First-principles data

Crystal & Space group & System & observed & Functional & V/N [A^3/atom] \\
\hline
AuCu2Sn3 & Cm & +0.75% biaxial strain in the (001) plane & - & MACE-MPA-0 (machine-learned potential) & 21.1 \\
Fe$_{2}$CoNi & No. 123 & 2.5 GPa & - & SevenNet-0 (machine-learned potential) & 11.2 \\
RbGeBrI2 & Cm & +1.2% uniaxial strain along [001] & - & PET-OMat-S (machine-learned potential) & 44.5 \\
A15 V3Ge & Pm-3n & - & volume 13.65 Å³/atom (diffraction) & MACE-MPA-0 (machine-learned potential) & 13.1 \\
Cu$_{2}$TlGaS$_{4}$ & No. 82 & - & - & DFT (PBEsol) & 20.1 \\
rutile TiO2 & P42/mnm & at 7.5 GPa & TiO2 (P42/mnm) at ambient pressure: volume 10.39 Å³/atom (diffraction) & Buckingham (force field) & 9.8 \\
MgGeO$_{3}$ & No. 12 & (001) plane strained biaxially by -1% & unstrained MgGeO3 (C2/c): volume 10.88 Å³/atom (293 K, diffraction) & MACE-MPA-0 (machine-learned potential) & 11.2 \\
Zr$_{2}$Nb$_{3}$C$_{2}$N$_{3}$ & No. 160 & (11$\bar{2}$0) plane strained biaxially by -1% & - & r2SCAN meta-GGA & 11.4 \\
Dy$_{11}$V$_{4}$Hg$_{9}$ & No. 65 & - & - & DFT (PBE) & 24.7 \\
NbWC$_{2}$ & No. 25 & - & - & revTPSS & 10.9 \\
Zn$_{3}$In$_{2}$S$_{6}$ & No. 156 & (0001) plane strained biaxially by +2.4% & unstrained Zn3In2S6 (P3m1): volume 22.29 Å³/atom (diffraction) & PBE+D3 & 21.9 \\
cubic perovskite YAlO3 & Pm-3m & at 10 GPa & YAlO3 (P63/mmc) at ambient pressure: volume 12.34 Å³/atom (diffraction) & DFT (PBEsol) & 9.5 \\